Computed values

crystal & symmetry & system & theory & result & measured \\
\hline
CS3U5 & P63/mcm, no. 193 & - & DFT (r2SCAN) & net moment 0.31 μB per atom & - \\
Li2O6OsTa & Pc, no. 7 & - & DFT (r2SCAN) & theoretical least direct gap 1.11 eV & - \\
VFe & Cmmm & - & DFT (r2SCAN) & largest atomic moment 2.32 μB; magnetisation 0.68 T; size of the spin polarisation at Fermi level 37 %; lead of parallel spins over the best other order 4 meV per magnetic atom & VFe (CuZn type, Pm-3m): saturation moment per atom 0.49 μB (0 K, ordered state); VFe (Pm-3m): ordered moment 0.91 μB (for Fe, ordered alloy, average Fe moment) \\
stronalsite (Al4Na2O16Si4Sr) & - & - & DFT (r2SCAN) & electronic permittivity by r2SCAN 2.46 & - \\
FeSb & P63/mmc & - & DFT-PBE & volume 17.7 Å³ per atom & - \\
BiMgTl & P4/nmm, no. 129 & - & r2SCAN+rVV10 & shear modulus 7.4 GPa; Young's modulus 20.4 GPa & - \\
cobalt dioxide & Pa-3, no. 205 & - & DFT (r2SCAN) & largest atomic moment 0.34 μB; magnetisation 0.49 T; size of the spin polarisation at Fermi level 89 %; lead of parallel spins over the best other order 15 meV per magnetic atom & - \\
AsCu3S4 & Pmn21, no. 31 & - & hybrid DFT (HSE06) & theoretical least direct gap 0.93 eV & smallest direct gap 1.44 eV (optical and photocurrent spectra) \\
MgPd & P4/mmm, no. 123 & - & DFT (r2SCAN) & energy of formation -0.72 eV per atom & - \\
Al2Ca3Cu7 & R-3m, no. 166 & - & DFT (r2SCAN) & volume 16.5 Å³ per atom & - \\
NaO2Rb3 & Ibam, no. 72 & - & hybrid DFT (HSE06) & theoretical least direct gap 2.39 eV & - \\
MnTaV & Amm2, no. 38 & - & DFT (r2SCAN) & net moment 0.00 μB per atom & - \\
Li4MnGaAs3 & Pmmn & transition: Néel & r2SCAN linear response, Monte Carlo & Néel temperature by linear response 291 K & - \\
tetragonal RbCrF3 perovskite & I4/mcm & - & DFT (r2SCAN) & density 4.23 g/cm³; cohesive energy 4.26 eV/atom & - \\
RbBe2PS & I4mm & gap: G0W0, wavelength: 589, thickness: 500 & DFT (r2SCAN) & theoretical Kane energy of the transition across the least direct gap 0.30 eV & - \\
Mg2MoO4Cl2 & Amm2 & - & DFT-PBE & energy of formation -2.16 eV per atom & - \\